In experiments on Mn3Ge (D0_19, P63/mmc), the ordered moment is 2.4 μB (for Mn, 77 K, composition Mn3.4Ge).
Q: What does RPBE give for Mn3Ge (space group #221)?
A: The average DOS within approximately ±0.2 eV of the Fermi level is 1.311 states/eV per atom, the spin polarization around the Fermi energy is -6.65 % and the maximum site-projected spin moment is 2.049 Bohr magnetons.

Experiment gives MgSiO3 (bridgmanite, Pnma) a bulk modulus of 246.4 GPa (adiabatic).
Task: estimate the MACE-MPA-0+D3(BJ) (machine-learned potential) result for MgSiO3 (space group C2/m).
Answer: bulk modulus B 182 GPa

Task: estimate the rev-vdW-DF2 result for hexagonal Ge2Sb2Te5 ([11-20], [0001] shear strain component = +1.8%).
Answer: strain energy 0.971 meV atom⁻¹ and shearing stress 0.570 GPa

Task: estimate the DFT-PBEsol result for Zn5Pt5Li2 (space group #35).
Answer: d_max from Pt to its first coordination shell 3.216 Å

Task: estimate the DFT-PBEsol result for CoHfSi (space group #216) (under biaxial strain of -0.75% in the (110) plane).
Answer: magnetic moment 0.25 μB/atom

Q: What does DFT-PBEsol give for Hf4AgZnAl6 (space group C2/m)?
A: The V/N is 16.9 A^3/atom.

When Ba0.5Sr0.5TiO3 (alloy, Pm-3m) is measured, the smallest direct gap is 3.96 eV (film, optical transmittance).
Q: What does PBE0 give for ordered Ba0.5Sr0.5TiO3 (space group #160)?
A: The calculated smallest direct gap is 4.275 eV.

Q: What does DFT-PBE give for Pd3IrSi4 (space group #6)?
A: The density is 8.663 g cm⁻³, the average nearest-neighbor distance ⟨dNN⟩ is 2.434 Å, the lattice parameter a is 5.604 Å, the unit cell dimension b is 3.463 Å, the lattice parameter c is 6.162 Å and the lattice angle β of the conventional cell is 90.28 °.

Task: estimate the DFT-PBE result for AlMgZr4C2 (space group #187).
Answer: density 5.000 g cm⁻³, average nearest-neighbor distance ⟨dNN⟩ 2.517 Å, lattice parameter a 3.324 Å, lattice parameter c 15.28 Å and mean Mg-site bond distance (CN = 12) 3.334 Å

Q: What does MACE-MPA-0 (machine-learned potential) give for Al2BiTiO6 (space group #123) (remark: without LO-TO splitting)?
A: The highest-frequency Γ mode without LO–TO splitting is 854 cm⁻¹.

Task: estimate the vdW-DF result for MgNi4Ge (space group #187) (at 15 GPa).
Answer: V/N 11.7 A^3/atom

Task: estimate the PET-OMat-S (machine-learned potential) result for PtNi2PdGe2Si2 (space group Pm).
Answer: bulk modulus B 143 GPa

Task: estimate the HSE06@PBE result for ordered W0.5Mo0.5Se0.75Te1.25 (space group #156) (+2% strain along [0001], no Poisson relaxation).
Answer: calculated energy band gap 0.93 eV

Q: What does MACE-MPA-0 (machine-learned potential) give for CdZnSn2Sb4 (space group Aem2)?
A: The V/N is 34.2 A^3/atom.

Q: What does WC give for CuF (space group I4/mmm)?
A: The average DOS within approximately ±0.2 eV of the Fermi level is 0.643 states/eV per atom, the avg. Fermi velocity vF is 1.830 10⁵ m/s and the maximum site-projected spin moment is 0.000 Bohr magnetons.

Task: estimate the MACE-MPA-0 (machine-learned potential) result for Ag3Ti (space group #221).
Answer: modulus of rigidity (Hill average) 19.97 GPa, Young's modulus (Voigt–Reuss–Hill average) 55.57 GPa, C11 95.18 GPa, C12 79.87 GPa, C44 37.12 GPa and VRH Poisson's ratio 0.391

Task: estimate the DFT-PBE result for Co2Mn2N (space group #65).
Answer: average DOS within approximately ±0.2 eV of the Fermi level 0.704 states/eV per atom and maximum site-projected spin moment 2.500 Bohr magnetons

Task: estimate the DFT (LDA) result for GeSi3C3Sn (space group #25) (uniaxial strain ∥ [100]: +3%).
Answer: average DOS within approximately ±0.2 eV of the Fermi level 0.149 states/eV per atom

Task: estimate the MACE-MPA-0 (machine-learned potential) result for PtRu5 (space group #59).
Answer: V/N 14.1 A^3/atom

Task: estimate the DFT-PBEsol result for rock-salt HgS (space group Fm-3m) (on the lattice of CdS).
Answer: average nearest-neighbor distance ⟨dNN⟩ 2.703 Å and mean Hg-site bond distance (CN = 6) 2.703 Å

Task: estimate the DFT-r2SCAN result for half-Heusler BiCuMg (under biaxial strain of +0.75% in the (110) plane).
Answer: V/N 21.6 A^3/atom

Task: estimate the r²SCAN+rVV10 result for FeSrCO2 (space group #123) (uniaxial strain ∥ [001]: -0.75%).
Answer: average DOS within approximately ±0.2 eV of the Fermi level 0.225 states/eV per atom, spin polarization around the Fermi energy 15.64 % and maximum site-projected spin moment 2.841 Bohr magnetons

Task: estimate the Stillinger-Weber (force field) result for a freestanding sheet of ordered W0.5Mo0.5Te2 (+0.8% in-plane biaxial strain).
Answer: min. optical phonon freq. at Γ (imag. as negative) 87.66 cm⁻¹

Q: What does DFT-PBE give for MoHfN2 (space group #187) (under biaxial strain of +1% in the (0001) plane)?
A: The V/N is 11.0 A^3/atom.